Simulation summary

According to LDA, rhombohedral ordered Ga0.5Al0.5Sb (R3m) has a calculated smallest direct gap of 0.387 eV. At the GW (G0W0@PBEsol) level, layered LiNbO2 (ε_[0001] = -3.6%, uniaxial) shows a calculated smallest direct gap of 2.361 eV. At the LDA level, rhombohedral ordered NaTa0.5Nb0.5O3 (R3) (+1.5% [0001] uniaxial strain, lateral dimensions fixed) shows a calculated smallest direct gap of 2.700 eV. According to LDA (VWN), villiaumite (NaF) has a calculated smallest direct gap of 5.761 eV. In experiments on it, the optical gap is 10.6 eV (lowest absorption peak). At the HSE03 level, a sheet of CdPbO2 shows a calculated smallest direct gap of 3.731 eV. At the PBEsol level, Na4TeO5 (P-1) shows a calculated smallest direct gap of 2.240 eV. According to HSE06, orthorhombic CrO3 (Ama2) ((001)-plane biaxial strain: -2.4%) has a calculated smallest direct gap of 3.364 eV. In experiments on unstrained CrO3 (Ama2), the optical gap is 2.0 eV (crystalline). At the HSE06@PBE level, rhombohedral YGaN2 (R-3m) (keeping the YInN2 lattice) shows a calculated smallest direct gap of 1.975 eV. At the PW91 level, monoclinic CdZn2O3 (Cm) (ε_[010] = +2%, uniaxial) shows a calculated smallest direct gap of 0.237 eV. At the HSE06 level, Cu3TaAs2I2 (Cmm2) (-0.75% biaxial strain in the (010) plane) shows a calculated smallest direct gap of 1.433 eV. According to GW (G0W0@PBE), trigonal ordered Ga0.5Al0.5As (P3m1) has a calculated smallest direct gap of 1.520 eV. At the r²SCAN level, tetragonal Sr3ZrTiO7 (I4mm) shows a calculated smallest direct gap of 2.572 eV. According to HSE06, tetragonal AlTaO4 (P-4m2) has a calculated smallest direct gap of 4.461 eV. At the PBE level, tetragonal SnHfO2S (P4/mmm) (external pressure of 4 GPa) shows a calculated smallest direct gap of 0.750 eV. At the HSE06 level, a freestanding sheet of WSSe shows a calculated smallest direct gap of 2.385 eV. According to PBE, SiO2 (P6222) (+2% uniaxial strain along [11-20]) has a calculated smallest direct gap of 5.733 eV. In the lab, unstrained SiO2 (P42/mnm) shows an optical gap of 8.75 eV (single crystal, 290 K, optical absorption threshold).